First-principles data

Calculations on the (1 0 0) PtNiGeSi surface [Pmn21] (5.3 Å thin film) with DFT (PBEsol) yield an average nearest-neighbor distance of 2.321 angstrom, a vertical distance between the film's topmost and bottommost nuclei of 3.586 angstrom and a shortest interatomic contact of 2.232 angstrom.
With PET-OMat-S (machine-learned potential), we obtain for a neutral Zn vacancy in PtZn2 [Fm-3m] (24-atom cell, Zn-rich) a formation energy of 1.67 eV.
With DFT (PBEsol), we obtain for the v_Al^× defect (site 1 of 4) in GaAlAs2 [P3m1] (48-atom simulation cell) a maximum site-projected spin moment of 0.098 μ_B.
With DFT (PBEsol), we obtain for Cl substituting for C in Hf3CN2 [C2/m] (1 in 5) a density of states within about 0.4 eV of the Fermi energy of 0.285 states/eV per atom.
With PBEsol+D3(BJ), we obtain for the (11-20) Mg2SSe surface [R3m] (4.1 Å thin film) an ionization potential of 6.08 eV.
With DFT (PBE), we obtain for the Nb_W defect in ZnWO4 [P2/c] (on 1 of 4 sublattice sites) a cell length a of 4.732 angstrom, a b-axis lattice constant of 5.827 angstrom, a c of 4.996 angstrom, an average bond length at the dopant site (6 nearest neighbors) of 2.028 angstrom and a change in cell volume per atom of 0.349 %.
Calculations on B2 FeTi with DFT (PBE) yield a Poisson's ratio (Voigt–Reuss–Hill average) of 0.287, a polycrystalline longitudinal elastic wave velocity vl of 7.014 km/s, a S-wave velocity of the polycrystalline material of 3.836 km/s and a Debye temperature derived from elastic moduli of 542.3 K. As measured, it has a Debye temperature of 529 K (CsCl type, Mossbauer lattice temperature from 78-295 K slope, bare Fe atom mass assumed, 57Fe Mossbauer recoil-free fraction).
Calculations on a sheet of ZrSeS2 [Pm] (2 layers) with PET-OMAD-S+D3(BJ) (machine-learned potential) yield a cleavage energy Ecl of 0.59 J/m².
Calculations on the (1 0 0) CaMnSi surface [P4/nmm] (5.9 Å thin film) with DFT-LDA (remark: doubtful: it includes the strain energy of another functional's geometry) yield an E_surf of 1.38 J/m².
Calculations on the (11-20) surface of CaHfNP [R3m] (7.0 Å film) with DFT (PBE) yield an E_surf of 0.93 J/m².
With DFT (PBEsol), we obtain for the v_Sn^× defect in SnO2 [Pbca] (Sn-rich limit, 48-atom supercell) a formation energy of 12.18 eV.
Calculations on Pt2SSe3 [Pm] with DFT-LDA yield a density of states within about 0.2 eV of the Fermi energy of 0.158 states/eV per atom.
With DFT (PBEsol), we obtain for Mg substituting for Ag in hcp Ag [P63/mmc] (1 in 36) a substitution energy E_sub of -0.83 eV.
With DFT (PBE), we obtain for Ca6AuMg [C2/m] a density of states within about 0.2 eV of the Fermi energy of 1.159 states/eV per atom.
Calculations on SnSi2Ge3 [Cm] with PET-OMat-S (machine-learned potential) yield a Debye temperature derived from elastic moduli of 341.3 K.
Calculations on a sheet of NbMoS4 [C2/m] (1 layer) with DFT-LDA yield a work function Φ of 6.23 eV.
Calculations on Pb2TiSnO6 [Fm-3m] with MS2 yield an average electron effective mass of 0.28 m0.
With PET-OMat-S (machine-learned potential), we obtain for the Ge_Ga defect (site 1 of 5) in Ga5AlPAs5 [Pm] (on 1 of 10 sublattice sites) a substitution energy E_sub of 1.00 eV.
Calculations on the (010) surface of ZnAs [Pbca] (7.3 Å film) with PW91 yield a CBM depth below vacuum of 3.87 eV.
Calculations on the (11-20) GeSi3 surface [R3m] (H-terminated 7.8 Å slab) with DFT (PBEsol) yield a CBM depth below vacuum of 3.55 eV.
With revTPSS, we obtain for the B_Si defect (site 2 of 2) in GeSi5N8 [I-4] (on 1 of 10 sublattice sites) (remark: doubtful: it includes the strain energy of another functional's geometry) a substitution energy E_sub of 3.03 eV.
With hybrid DFT (HSE06), we obtain for a two-dimensional crystal of graphite (C) [P63/mmc] (3 monolayers) a work function Φ of 4.37 eV. In the lab, C (bilayer graphene on H-terminated SiC, P63/mmc) shows a work function of 4.92 eV (few layers, 2 layers, frequency-modulated Kelvin probe force microscopy).
With DFT-LDA, we obtain for the (1 1 0) GeCo surface [Pm-3m] (10.4 Å thin film) (remark: doubtful: it includes the strain energy of another functional's geometry) an E_surf of 1.02 J/m².
Calculations on Fe substituting for Co (site 2 of 7) in Rh3Co7 [P3m1] (4.76% Fe) with DFT (PBEsol) yield a density of states within about 0.4 eV of the Fermi energy of 1.209 states/eV per atom, a spin polarization around the Fermi energy of -20.79 %, a net spin magnetization integrated over the cell of 37.94 μ_B and a maximum site-projected spin moment of 2.514 μ_B.
Calculations on Al4AsPSb2 [Pm] with PET-OMAD-S+D3(BJ) (machine-learned potential) yield a polycrystalline longitudinal elastic wave velocity vl of 5.278 km/s, a S-wave velocity of the polycrystalline material of 2.879 km/s and a Debye temperature derived from elastic moduli of 330.0 K.
Calculations on Sn substituting for Ga in zinc-blende GaSb [F-43m] (1 in 16) with DFT (PBE) (remark: doubtful) yield a substitution energy E_sub of 0.50 eV.
Calculations on GeSiO4 [C2] with rSCAN yield a formation energy per atom of -2.40 eV/atom.
Calculations on Br substituting for Te (site 1 of 2) in ε-GaTe [P-6m2] (1 in 16) with r2SCAN+D3(BJ) (remark: doubtful) yield a calculated widest band gap in the vicinity of the Fermi level of 0.267 eV. When undoped GaTe (monoclinic, C2/m) is measured, the band gap is 1.7 eV.
Calculations on Cd4Se3Te [Pmm2] with Stillinger-Weber (force field) yield a largest normal-mode wavenumber at the simulation cell's Brillouin-zone center of 252.5 1/cm.
Calculations on In4AsP2Sb [P-42m] with DFT (PBEsol) yield a G_VRH of 25.75 GPa, a Hill-averaged Young's modulus of 66.97 GPa, a largest normal-mode wavenumber at the simulation cell's Brillouin-zone center of 291.4 1/cm, an excess enthalpy over a mechanical mixture of P-43m In4P3Sb and P-43m In4As3Sb of 2.084 meV per atom, a Poisson's ratio (Voigt–Reuss–Hill average) of 0.300 and a hardness (Vickers, empirical estimate) of 3.888 GPa.
Calculations on the (10-10) delafossite AgInO2 surface (4.8 Å thin film) with DFT (PBE) yield an average nearest-neighbor distance of 2.066 angstrom, a vertical distance between the film's topmost and bottommost nuclei of 3.956 angstrom and a shortest interatomic contact of 1.948 angstrom.
With DFT (PBEsol), we obtain for the (010) surface of SiO2 [Cc] (13.2 Å film) a CBM depth below vacuum of 4.94 eV. In experiments on SiO2 (phase not stated), the electron affinity is 0.9 eV.